## ordered Mg0.2Hg0.6Zn0.2Te in R3m, -2.4% uniaxial strain along [11-20]
PBEsol results
average volume per atom: 32.7 Å³ per atom

## Y2AuCu3 in P4mm
PBEsol results
average volume per atom: 17.9 Å³ per atom

## ordered Mg0.5Cd0.25Hg0.25Te in P3m1, +2% biaxial strain in the (0001) plane
r²SCAN results
average volume per atom: 35.5 Å³ per atom

## SnPbMg2S4 in Pmm2
MACE-MPA-0 (machine-learned potential) results
average volume per atom: 22.2 Å³ per atom

## GaMnGe in P4/nmm
BEEF-vdW results
remark: doubtful
average volume per atom: 15.5 Å³ per atom

## Sc3AuZn3Si2 in P-62m
r²SCAN+SOC results
average volume per atom: 16.9 Å³ per atom

## LiY2Sb4 in P-4m2
PBEsol results
average volume per atom: 24.7 Å³ per atom

## ScGe2TaO6 in Amm2
r²SCAN results
average volume per atom: 13.4 Å³ per atom

## ZrNb3N4 in Pm-3m
HSE06 results
average volume per atom: 10.8 Å³ per atom

## B2 ZrCo in Pm-3m
r²SCAN results
remark: not the ground state
average volume per atom: 16.5 Å³ per atom
experimental value: volume 16.09 Å³/atom (diffraction)

## ordered Ta0.5Nb0.5P in Pmm2
HSE06 results
average volume per atom: 15.6 Å³ per atom

## GaRh2Mn in Fm-3m, +0.75% uniaxial strain along [001]
r²SCAN+rVV10 results
average volume per atom: 13.5 Å³ per atom

## SiGe4C in P3m1
vdW-DF3-opt2 results
average volume per atom: 18.9 Å³ per atom

## B2 rhodium aluminide
PET-OMat-S (machine-learned potential) results
average volume per atom: 13.5 Å³ per atom

## ordered KLiTe0.5Se0.5 in Pmc21
PET-OMAD-S (machine-learned potential) results
average volume per atom: 25.6 Å³ per atom

## ordered Hf0.5Zr0.5ScGa2Sb2 in I4mm
r²SCAN-L results
average volume per atom: 21.9 Å³ per atom

## ZnCaBaCs2Se4 in Cm, +3% biaxial strain in the (010) plane
BEEF-vdW results
average volume per atom: 40.0 Å³ per atom

## InAg2Ca in P4/mmm
vdW-DF-cx results
average volume per atom: 21.8 Å³ per atom

## L10 IrTa
HSE06 results
average volume per atom: 15.7 Å³ per atom
experimental value: IrTa (Pmma): volume 15.47 Å³/atom (diffraction)

## ordered Ga0.75Al0.25As0.25Sb0.75 in P3m1, -2% uniaxial strain along [11-20]
PBEsol results
average volume per atom: 26.9 Å³ per atom

## NaLiAgBi in F-43m
PBEsol+D3(BJ) results
average volume per atom: 19.6 Å³ per atom

## Co2NiAl3 in P4/mmm
BEEF-vdW results
average volume per atom: 11.8 Å³ per atom

## ordered Ba0.75Sr0.25 in Pm-3m
PBEsol results
average volume per atom: 57.4 Å³ per atom

## PdZrSr2O6 in Fm-3m
PBEsol results
average volume per atom: 12.8 Å³ per atom

## Al2AuCuO4 in P-6m2, 1 + 1 superlattice
WC results
average volume per atom: 10.6 Å³ per atom

## Ca3Mg2Cu2As4 in P-3m1
LDA+SOC results
average volume per atom: 20.0 Å³ per atom

## B2NP in R3m
PET-OMat-S (machine-learned potential) results
average volume per atom: 8.8 Å³ per atom

## Si4C3Ge in Pmm2, at 12 GPa
LAK results
average volume per atom: 11.7 Å³ per atom

## aluminum antimonate in I-4
r²SCAN+D4 results
average volume per atom: 18.3 Å³ per atom

## GeSi3O8 in Pmmm
r²SCAN+rVV10 results
average volume per atom: 8.1 Å³ per atom

## Al2InGaNSb3 in Amm2
PET-MAD-S 1.6 (machine-learned potential) results
average volume per atom: 27.5 Å³ per atom

## SnPtS3Se in Cm
optB88-vdW results
average volume per atom: 23.0 Å³ per atom